Computed values

We ran DFT (r2SCAN) on Ba3Pt8Cu (R3m) and found that its CIELAB lightness is 79, its colour parameter a* is -1, its colour coordinate b* is 8 and its C* is 8. We ran DFT (r2SCAN) on Ni2Ir (I4/mmm) and found that its ρλ product along the least favorable axis is 10.2 ×10⁻¹⁶ Ω m² and its current spin polarization is 5 %. We ran DFT (r2SCAN) on LaCo2Cu (R-3m) and found that its Drude plasma energy ħΩ_p is 3.27 eV, its root-mean-square Fermi velocity is 3.09 ×10⁵ m/s, its ρλ is 16.1 ×10⁻¹⁶ Ω m², its minimum unscreened plasma frequency is 2.51 eV, its highest plasma frequency ωp in any direction is 3.59 eV and its ρ × λ (best axis) is 14.5 ×10⁻¹⁶ Ω m². We ran DFT (r2SCAN) on La2MgIr2 (Immm) and found that its bare conduction-electron plasma energy Ep is 3.93 eV, its smallest principal value of unscreened ħω_p is 3.69 eV, its energy of the lowest plasmon mode is 11.75 eV, its opaque-surface solar absorptance α_sol is 48 %, its daylight transmittance of a 10 nm film is 29 % and its hyperbolic bandwidth is 0.00 eV. We ran DFT (r2SCAN) on alpha-SrGe(PO4)2 and found that its magnitude of e²qQ/h at the Ge site is 18.4 MHz, its frequency of the uppermost Ge NQR line is 3.02 MHz, its EFG tensor eigenvalue Vzz for P is -2.88 ×10²¹ V/m² and its EFG asymmetry parameter η at the P site is 0.05. When SnVBr4 (P2/m) is calculated with r2SCAN+U+rVV10, the V spin moment magnitude (with SOC) is 2.61 μ_B and the net μ_spin (SOC) is 3.00 μB per formula unit. We ran DFT (r2SCAN) on Yb3Rh2H12 (P-3m1) and found that its H 1s orbital occupancy per atom is 1.1 and its occupied H 1s band center relative to the valence band maximum is -5.56 eV. When Nb2CoAu (P4/mmm) is calculated with DFT (r2SCAN), the absorptive part of the interband relative permittivity at 0.5 eV is 67, the absorptive part of the interband relative permittivity at 0.75 eV is 49, the absorptive part of the interband relative permittivity at 1 eV is 41, the absorptive part of the interband relative permittivity at 1.25 eV is 35, the absorptive part of the interband relative permittivity at 1.5 eV is 31 and the absorptive part of the interband relative permittivity at 2 eV is 25. We ran DFT (r2SCAN) on Th2Ge (I4/mcm) and found that its N_6d(EF) of Th in states/(eV·Th atom) is 0.54, its N_5f(EF) of Th in states/(eV·Th atom) is 0.16, its N_4s(EF) of Ge in states/(eV·Ge atom) is 0.018 and its N_4p(EF) of Ge in states/(eV·Ge atom) is 0.16. When La2Pd2SiP (P-6m2) is calculated with DFT (r2SCAN), the density of electronic states at εF is 0.38 per eV per atom. We ran r2SCAN+rVV10 on K2PdBr6 (Fm-3m) and found that its minimum Pd–Br interatomic distance is 2.48 Å and its minimum K–Br interatomic distance is 3.60 Å. When BiMoF6 (R-3) is calculated with r2SCAN+U shifted to the HSE06 gap, the real part of the refractive index at 589 nm with the electric field perpendicular to c is 1.71 and the index of refraction for c-polarized light (589 nm) is 1.74. We ran DFT (r2SCAN) on AgAu2Zn5 (I4/mmm) and found that its absorptive part of the interband relative permittivity at 0.5 eV is 73, its absorptive part of the interband relative permittivity at 0.75 eV is 46, its absorptive part of the interband relative permittivity at 1 eV is 37, its absorptive part of the interband relative permittivity at 1.25 eV is 21, its absorptive part of the interband relative permittivity at 1.5 eV is 15 and its absorptive part of the interband relative permittivity at 2 eV is 16. When Ba3Fe2IrO9 (P-3m1) is calculated with r2SCAN+U, the ⟨q_Bader⟩(Ba) is 1.60 e, the ⟨q_Bader⟩(Fe) is 1.89 e, the ⟨q_Bader⟩(Ir) is 2.19 e and the ⟨q_Bader⟩(O) is -1.19 e. We ran r2SCAN+rVV10 on C14H20CoN10O8 (P-1) and found that its magnetic moment is 0.1 μ_B/atom. When LaYAl4 (F-43m) is calculated with DFT (r2SCAN), the shear modulus is 51.2 GPa, the elastic modulus is 125 GPa, the Poisson's ratio σ is 0.22, the volumetric mass density is 4.35 g/cc, the inverse volume compressibility is 75.3 GPa and the universal anisotropy is 0.07. When SnS (P4/nmm) is calculated with r2SCAN+rVV10, the electron DOS effective mass is 0.77 m_0, the effective density of states in the conduction band at 300 K is 1.7e+19 cm⁻³, the energy difference between the first and second conduction bands is 2.80 eV, the mh is 0.61 m_0, the hole density-of-states effective mass is 1.1 m_0 and the Nv at 300 K is 3e+19 cm⁻³. Experiment gives SnS (orthorhombic, Pnma) a hole mass of 0.95 m_e (density-of-states). We ran r2SCAN+rVV10 shifted to the HSE06 gap on SnGe2TeSe2 (Cmc21) and found that its n(0) is 5.06, its high-frequency dielectric constant is 25.6, its RI at 589 nm is 3.82, its Δn(λ → ∞) is 0.327, its optical birefringence at 589 nm is 1.959 and its photon energy hν at the 1 per micron onset of direct absorption is 0.86 eV. We ran r2SCAN+rVV10 on Ba6PtSb2 (P-62m) and found that its magnetization is 0.032 T and its spin polarization of the density of states at the Fermi level is 2 %. When YHf2Pt2 (I4/mmm) is calculated with DFT (r2SCAN), the Drude plasma energy ħΩ_p is 4.02 eV, the root-mean-square Fermi velocity is 4.65 ×10⁵ m/s, the ρλ is 14.9 ×10⁻¹⁶ Ω m², the minimum unscreened plasma frequency is 3.82 eV, the highest plasma frequency ωp in any direction is 4.38 eV and the ρ × λ (best axis) is 12.3 ×10⁻¹⁶ Ω m². When Zr3NbMn8 (Cm) is calculated with DFT (r2SCAN), the shear modulus is 80.0 GPa, the elastic modulus is 181 GPa, the Poisson's ratio σ is 0.13, the volumetric mass density is 6.92 g/cc, the inverse volume compressibility is 81.6 GPa and the universal anisotropy is 0.07. We ran DFT (r2SCAN) on La6PtIn3 (Pnnm) and found that its ΔEf is -0.6 eV/atom. We ran r2SCAN+rVV10 on C18H22N4O4 (P-1) and found that its atomic volume is 9 Å³/atom. As measured, C18H22N4O4 (P-1) has a volume of 9.19 Å³/atom (120 K, diffraction). We ran DFT (r2SCAN) on CaPdAgZn (R3m) and found that its Pd 4d orbital occupancy per atom is 9.7, its barycentre of the filled part of the Pd 4d band referenced to the Fermi energy is -2.91 eV, its Ag 4d orbital occupancy per atom is 9.9, its barycentre of the filled part of the Ag 4d band referenced to the Fermi energy is -5.25 eV, its Zn 3d orbital occupancy per atom is 10 and its barycentre of the filled part of the Zn 3d band referenced to the Fermi energy is -7.40 eV.